Simulation summary

In the lab, Bi2Te2S (R-3m) shows a volume of 32.48 Å³/atom (diffraction).
Task: estimate the PBE+D3(BJ) result for rhombohedral Bi$_{2}$Te$_{2}$S (space group R3m).
Answer: average volume per atom 30.6 Å³/atom

Experimentally, TaS2 (Fmm2) has a volume of 35.06 Å³/atom (diffraction).
Q: What does DFT-LDA give for 3R-TaS$_{2}$?
A: The average volume per atom is 18.1 Å³/atom.

Task: estimate the GGA-PBEsol result for Mg3Se2Te (space group P3m1).
Answer: average volume per atom 28.4 Å³/atom

Measurements on unstrained InI (Cmcm) find a volume of 37.35 Å³/atom (diffraction).
Q: What does GGA-PBEsol give for orthorhombic InI (space group Cmcm) (under uniaxial strain of -0.8% in the [010] direction)?
A: The average volume per atom is 34.5 Å³/atom.

Q: What does PET-MAD-S 1.6 (machine-learned potential) give for tetragonal NbLaSe$_{4}$ (space group P$\bar{4}$m2)?
A: The average volume per atom is 26.0 Å³/atom.

Task: estimate the LAK result for tetragonal NbTi$_{3}$ZrN$_{5}$ (space group I4mm).
Answer: average volume per atom 10.7 Å³/atom

Q: What does GGA-PBEsol give for C15 Al$_{2}$Sc (ε$_{biax}$ = +4.5% in the (001) plane)?
A: The average volume per atom is 19.1 Å³/atom.

Q: What does rev-vdW-DF2 give for Pd2Se3S (space group Pc) (at 3 GPa)?
A: The average volume per atom is 18.9 Å³/atom.